First-principles data

Compound  Space group  System  Theory  Remark  Cell volume per atom [Å³ per atom]  experiment
tetragonal CdNi2AuN  P4/mmm  -  r2SCAN+rVV10  -  13.1  -
KLi2F3  Immm  -0.8% biaxial strain in the (010) plane  DFT-r2SCAN  -  11.3  -
tetragonal NaCdAsO4  I-4  -  r2SCAN+D4  -  16.1  NaCdAsO4 (Pnma): volume 13.66 Å³/atom (293 K, diffraction)
trigonal Li6NI3  P-3m1  -  MACE-MPA-0 (machine-learned potential)  -  20.4  -
MoN2F4  P-1  -  optB88-vdW  -  15.8  -
orthorhombic TiMo3B4  Pmm2  -  r2SCAN+SOC  -  10.3  -
trigonal InSbTeO6  P312  -  DFT-PBEsol  -  16.0  -
monoclinic BiIn3Se6  Pm  -  r2SCAN+D3(BJ)  -  26.9  -
orthorhombic V2Co3Ni  Cmmm  at 2.5 GPa  PET-OMat-S (machine-learned potential)  -  11.1  -
trigonal GeGaSbSe  P3m1  -  HSE06+D3(BJ)  -  25.8  -
cubic Gd3ScO  Pm-3m  -  LDA+U  not the ground state  22.0  -
trigonal Ta4W2Mo3  P-3m1  -  EAM (force field)  -  16.7  -
tetragonal NbRuMo2  P4/mmm  -  r2SCAN+rVV10  -  15.7  -
rhombohedral WSTe  R3m  -  PET-MAD-S 1.6+D3(BJ) (machine-learned potential)  -  21.1  -
AlB2AsPSb  Cm  -  HISS  -  17.2  -
triclinic K2InBiI4Br2  P1  -  DFT (LDA)  -  40.4  -